formula; symmetry; experimental value; method; shear modulus [GPa]; Young's modulus [GPa]; Poisson ratio; density [g/cm³]; hydrostatic bulk modulus [GPa]; universal anisotropy index
Br10RbRe3; C2/m, #12; -; r2SCAN+rVV10; 6.5; 17.3; 0.33; 5.89; 15.5; 2.7
CoMgSi; P4/nmm, #129; -; r²SCAN; 66.1; 166; 0.25; 4.26; 112; 0.36
B2Ce3Cl3O6; P6_3/m, #176; -; r2SCAN+U; 26.2; 69.6; 0.33; 4.98; 66.0; 4.8
CoGaMn2N; C2/m, #12; -; r²SCAN; 76.0; 192; 0.26; 7.12; 136; 0.19
AuSiYb; Imm2, #44; -; r²SCAN; 52.9; 134; 0.26; 11.3; 92.8; 0.24
CuIrMg3RhY3; P-6, #174; -; r²SCAN; 31.5; 83.6; 0.33; 6.23; 81.7; 0.25
Mg4Pt5Ti; P4/mmm, #123; -; r²SCAN; 64.4; 168; 0.30; 12; 143; 0.88
C9H15N9OZn; Cc, #9; -; r2SCAN+rVV10; 6.0; 16.5; 0.37; 1.69; 20.3; 0.90
CuHfInS3; Cmcm, #63; -; r²SCAN; 25.3; 63.5; 0.26; 5.98; 39.7; 2.5
YCo2AsN; Cmcm; -; r²SCAN; 82.2; 210; 0.28; 7.38; 159; 0.22
As3BiLa6Sb2; C2/m, #12; -; r2SCAN+rVV10; 37.5; 93.8; 0.25; 6.48; 63.0; 1.1
Sr3Ca5Te8; R-3m; -; r2SCAN+rVV10; 25.6; 63.1; 0.23; 4.55; 39.7; 0.71
YB3O6; Ibam; -; r²SCAN; 64.0; 169; 0.32; 3.69; 149; 1.7
nickel sulphate; Cmcm, #63; density = 4.01 g/cm³ (orthorhombic (I), X-ray density, X-ray diffraction); r2SCAN+U; 59.0; 146; 0.24; 4.00; 87.5; 0.42
AgAuGa2Sc4; R-3m, #166; -; r²SCAN; 42.8; 111; 0.30; 6.70; 93.8; 0.69
Ge3La2MgRh4; P-4m2, #115; -; r²SCAN; 35.4; 97.2; 0.37; 8.21; 127; 0.35
As3Y4; R-3m, #166; -; r2SCAN+rVV10; 38.3; 96.0; 0.25; 5.19; 64.9; 0.08
bcc elemental mercury; -; "Hg (rhombohedral, R-3m): density = 14.24 g/cm³; Hg (solid, R-3m): Young's modulus = 27.4 GPa (83 K), Poisson's ratio = 0.364 (83 K), bulk modulus = 38.2 GPa (isothermal)"; r²SCAN; 3.2; 9.2; 0.42; 12.3; 18.7; 1.1
BiC2InTi4; P-6m2, #187; -; r²SCAN; 81.9; 203; 0.24; 7.24; 129; 0.08
CuF11NaZr2; P-1, #2; -; r²SCAN; 26.6; 65.0; 0.22; 3.78; 33.8; 4.8
Y3Zn2Ga; P-3m1; -; r²SCAN; 41.1; 102; 0.25; 5.69; 67.3; 0.64
Se3Ti8; C2/m, #12; -; r²SCAN; 70.4; 178; 0.26; 5.64; 124; 0.18
BaPdSi2; Pmmn, #59; -; r²SCAN; 26.9; 71.0; 0.32; 5.45; 64.1; 2.9
AuCa; Cmcm, #63; -; r²SCAN; 20.0; 53.2; 0.33; 7.81; 52.1; 0.39
AuLa2Sr; P4mm, #99; -; r²SCAN; 15.9; 39.6; 0.25; 6.60; 25.6; 0.22
Au4CuSc5; P4/mmm, #123; -; r²SCAN; 43.2; 115; 0.33; 9.45; 112; 0.44
InZnZr; Cmmm, #65; -; r²SCAN; 61.0; 152; 0.24; 7.67; 99.0; 0.34
Fe2AlB2; P4/mbm; Fe2AlB2 (Cmmm): shear modulus = 107.7 GPa (298 K, mechanical resonance), Young's modulus = 264.5 GPa (298 K, mechanical resonance), Poisson's ratio = 0.23 (polycrystal, 298 K, resonance), bulk modulus = 162.4 GPa (298 K, mechanical resonance); r²SCAN; 174; 425; 0.22; 6.05; 255; 0.02
MgPd2Zr; Fm-3m, #225; -; r²SCAN; 40.4; 110; 0.36; 7.88; 133; 0.35
Cu5IrSc6; Cmmm, #65; -; r²SCAN; 44.5; 117; 0.32; 6.38; 106; 0.10
Ca2LaBiO6; R-3; -; r²SCAN; 57.3; 147; 0.28; 5.65; 112; 0.21
OScTi; P4/nmm, #129; -; r²SCAN; 75.4; 193; 0.28; 4.51; 148; 0.49